Computed values

Formula, Space group, Theory, Result, lab value
CaRhPtGa2, I-4m2, r2SCAN, density of electronic states at εF 0.37 per eV per atom, -
InS, #139, HSE06, calculated minimum direct band gap 1.66 eV; calculated band gap with SOC 0.62 eV, "InS (Pnnm): smallest direct gap 2.44 eV (single crystal, 300 K, optical measurements), band gap 1.9 eV (single crystal, 300 K, optical measurements)"
Mg2Pd5Ag, #55, r2SCAN, volume 16 Å³/atom, -
AlTi2Te4, #12, r2SCAN, local magnetic moment on Ti 1.15 μB, -
V2NiPd6, #69, r2SCAN, μ_0M_s 0.25 T; Fermi-level spin polarization 52 %, -
Mg(SH)Cl, #186, r2SCAN+rVV10, formation energy from the elements -1.3 eV atom⁻¹, -
Y6PSe5, C2/m, r2SCAN, elastic constant C44 63.5 GPa; elastic constant C55 63.5 GPa; elastic constant C66 45.3 GPa; elastic constant C15 -24.6 GPa; elastic constant C25 24.5 GPa; elastic constant C35 0.1 GPa, -
PbTc(PO4)2, #12, r2SCAN, conduction-band effective mass 6.90 mₑ, -
Sr3YNi2O8, #38, r2SCAN+U, ρλ figure of merit along the worst transport axis 686 ×10⁻¹⁶ Ω m²; degree of spin polarization of the current 100 %, -
VAu4, I4/m, r2SCAN, ρλ figure of merit along the worst transport axis 22.3 ×10⁻¹⁶ Ω m², -
K2AgFeF6, #225, r2SCAN+U, m*_DOS (electrons) 49 mₑ; Nc at 300 K 8.6e+21 cm⁻³; separation between the lowest conduction band and the next one of the same spin 0.00 eV; hole effective mass 1.7 mₑ; effective hole mass for density of states calculations 3.0 mₑ; effective DOS Nv (T = 300 K) 1.3e+20 cm⁻³, -
TiTaW4, #65, r2SCAN, N(EF) including spin-orbit coupling 0.63 per eV per atom; SOC-corrected cohesive energy 7.17 eV atom⁻¹, -
Y2Rh2Si, #15, r2SCAN, density of electronic states at εF 0.65 per eV per atom, -
ScNi2Pt, P4/mmm, r2SCAN, shear elastic modulus 90.6 GPa; Young's modulus (Y) 233 GPa; Poisson's ratio 0.28; density ρ 10.9 g/cm3; bulk modulus 179 GPa; Ranganathan–Ostoja-Starzewski anisotropy index 0.32, -
CrVO4-type TlPO4, -, HSE06, calculated band gap 2.5 eV, -
CuBr, #194, r2SCAN, formation energy from the elements -0.3 eV atom⁻¹, "CuBr (F-43m): formation enthalpy -104.6 kJ/mol, or -0.5421 eV/atom (298 K)"